RhCoCuAl3 in Amm2, (010) surface, 8.3 Å film / PBEsol+DMFT / largest screened d-shell local moment in the paramagnetic phase 0.243 Bohr magnetons / largest instantaneous d-shell moment m_inst 1.373 Bohr magnetons / m*/m_band 1.282
CsLiPbSe2(1 1 0) surface in C2/m, 8.6 Å thick layer / DFT-LDA / CBM depth below vacuum 2.0 eV
MnCo5Zn2 in I4/mmm / DFT (PBEsol) / polycrystalline transverse sound velocity 2.860 km/s / Debye temperature from elastic constants 427.7 K
ScPd4Au5 in P-1, (001) surface, 12.1 Å film / N12 (remark: doubtful: it includes the strain energy of another functional's geometry) / surface energy γ 1.3 J m⁻²
Sr2Au4Ge3Sb in C222, Ca_Sr, 1 in every 6 substituted / PET-OMAD-S (machine-learned potential) / substitution energy 0.3 eV
HfNiSi2 in P4/nmm / DFT (PBEsol) (remark: without LO-TO splitting) / highest-frequency Γ mode without LO–TO splitting 388 cm-1
InGa2N2As in P3m1, Pb substituting for In (site 2 of 2), 1 in 8 / DFT (PBEsol) (remark: doubtful) / substitution energy 1.8 eV
ZrCo2Ni4, (101) thin film, ≈11-Å-thick layer with the outermost Ni substituted by Au, indices in the ordered crystal's lattice basis / HSE06 hybrid DFT / density of states within about 0.2 eV of the Fermi energy 0.368 states/eV per atom / degree of spin polarisation around E_F -7.72 % / max. atomic spin moment m_s 2.181 Bohr magnetons
Pd3Ag2Hg2 in C2/c / r2SCAN meta-GGA / density of states within about 0.4 eV of the Fermi energy 0.304 states/eV per atom
CaAl2SiO6 in Cc, Ge substituting for Al (4-fold site), 1 in 8 / r2SCAN meta-GGA / substitution energy 5.7 eV
CsHg2InSe4(1 0 0) surface in I222, 13.7 Å thick layer / DFT (PBEsol) / surface energy γ 0.3 J m⁻²
CsGdZnTe3 in Cmcm, I_Te (4-fold site), 1 in every 18 substituted / DFT (PBEsol) / total spin magnetic moment of the cell 41.04 Bohr magnetons / max. atomic spin moment m_s 6.842 Bohr magnetons
Cu2Co2TiSnSe8 in C2/m / PET-OMat-S (machine-learned potential) / arithmetic mean of the Voigt and Reuss shear moduli 30.52 GPa / Young's modulus E in the Hill approximation 80.35 GPa / highest Γ-point phonon frequency of the simulation cell 264.8 cm-1 / isotropic Poisson ratio (VRH) 0.316 / longitudinal sound speed in the polycrystalline material 4.327 km/s / polycrystalline transverse sound velocity 2.244 km/s
Ba2MgAsSb(1 0 0) surface in Cmc2_1, 7.1 Å thick layer / HSE06 hybrid DFT / average nearest-neighbor distance 2.946 Å / vertical distance between the film's topmost and bottommost nuclei 5.280 Å / minimum nearest-neighbour distance 2.559 Å
NbCuSn(0 1 0) surface in Pnma, 7.8 Å thick layer / DFT (PBEsol) / work function 4.3 eV
LaPdHg in P-62m / rev-vdW-DF2 / density of states within about 0.2 eV of the Fermi energy 0.672 states/eV per atom
ordered Mo0.5W2.5Nb in Cmcm / r2SCAN meta-GGA / ρ 15.26 g/cm^3 / average nearest-neighbor distance 2.758 Å / lattice parameter a 6.400 Å / lattice constant b 12.79 Å / lattice parameter c 6.385 Å / average bond length from Mo to its 8 closest atoms 2.758 Å
ordered Mg0.4Cd0.4Zn0.2S(0 1 0) surface in Cm, 4.0 Å thick layer / HSE06 hybrid DFT / average nearest-neighbor distance 2.341 Å / vertical distance between the film's topmost and bottommost nuclei 2.584 Å / minimum nearest-neighbour distance 2.254 Å
ordered BeZn0.75Cd0.25S0.5Te1.5 in Fmm2 / r2SCAN meta-GGA / m_e* 0.29 mₑ
HfNbTi2O8 in Cmmm, (010) surface, 10.0 Å film / SevenNet-l3i5 (machine-learned potential) / surface energy γ 0.5 J m⁻²
Pd2Cu7 in P-31m / TM / density of states within about 0.2 eV of the Fermi energy 0.372 states/eV per atom
Ti2ZnAl3 in Cmmm / r2SCAN meta-GGA / cell volume per atom 15 Å³ per atom
GdFeO3-type YVO3 / DFT (PBEsol) / density of states within about 0.4 eV of the Fermi energy 0.476 states/eV per atom / degree of spin polarisation around E_F 97.12 % / max. atomic spin moment m_s 1.424 Bohr magnetons; vs measured: ordered moment = 1.72 μB (low-temperature perovskite phase (below 75 K), single crystal, for V, neutron diffraction magnetic refinement)
Ti2BiSb in P2_1 / MS-PBEl / density of states within about 0.4 eV of the Fermi energy 0.617 states/eV per atom